Computed values

AgAuCl6 in R-3, #148
functional: HISS
calculated energy gap: 2.2 eV

ZnN6 in C2, #5, +2% uniaxial deformation along [100]
functional: DD-RSH-CAM
calculated energy gap: 7.0 eV

Ga3In3Sb2AsP3 in Cm, #8
functional: DFT-HSE06
calculated energy gap: 0.6 eV

Li2AcAlSe3S in Cm
functional: DFT-HSE06
calculated energy gap: 3.1 eV

fergusonite lutetium tantalate in C2/c, #15
functional: DFT-r2SCAN
calculated energy gap: 4.6 eV

Ba3As2P in P-62m, #189
functional: WC
calculated energy gap: 0.3 eV

AlGaBAs3 in P3m1, #156
functional: DFT-HSE06
calculated energy gap: 1.0 eV

InIr2Ti in P4/mmm, #123
functional: DFT-HSE06
calculated energy gap: 0.0 eV

Zn3Hg2SSe4 in R3m, #160, biaxially strained by +3.6% in the (11-20) plane
functional: B3PW91
calculated energy gap: 0.8 eV

SrY2Ag2Au in I4mm
functional: MS-B86bl
calculated energy gap: 0.0 eV

Cd2MgSeTe2 in C2, #5
functional: PBEsol0+SOC
calculated energy gap: 1.7 eV

AuCuLu2 in Fm-3m, #225
functional: DFT-PBEsol
calculated energy gap: 0.0 eV

HfSSe in P3m1, #156, biaxially strained by -2.4% in the (0001) plane
functional: rev-vdW-DF2
calculated energy gap: 0.0 eV

SnAl2CdO6 in P-3m1, #164
functional: r²SCAN+rVV10
calculated energy gap: 0.0 eV

wurtzite boron phosphide, +1.6% uniaxial deformation along [0001]
functional: vdW-DF3-opt2
calculated energy gap: 1.0 eV
measured: unstrained BP (F-43m): band gap = 2.0 eV (298 K)

Pb2LaTaO6 in R-3
functional: CAM-B3LYP
calculated energy gap: 6.9 eV

Hg4Mg2Se5S in Cm, #8, (100) plane strained biaxially by +1.5%, remaining dimensions unchanged
functional: ωB97X
calculated energy gap: 5.2 eV

IrTaGe in P-6m2, #187
functional: DFT-HSE06
calculated energy gap: 0.0 eV
measured: IrTaGe (cubic half-Heusler (LiAlSi-type), F-43m): band gap = 1.64 eV (ceramic, 300 K, UV-vis diffuse reflectance)

Cu2AgMg in I4/mmm, #139
functional: SG4
calculated energy gap: 0.0 eV

NiVBaAs2 in I-4m2, #119, lattice fixed to that of BaVNiP2
functional: TM
calculated energy gap: 0.0 eV

sodium cyanamide in C2/m, #12
functional: DFT-HSE06
calculated energy gap: 4.2 eV

H4NF-III, applied [110]–[001] shear of +1.5%
functional: DFT-r2SCAN
calculated energy gap: 7.4 eV

IrCaGe2 in R-3m, #166, lattice fixed to that of SrIrGe2
functional: HSE12s
calculated energy gap: 0.0 eV

Cd3MgTe4 in P-43m, #215
functional: HISS
calculated energy gap: 2.3 eV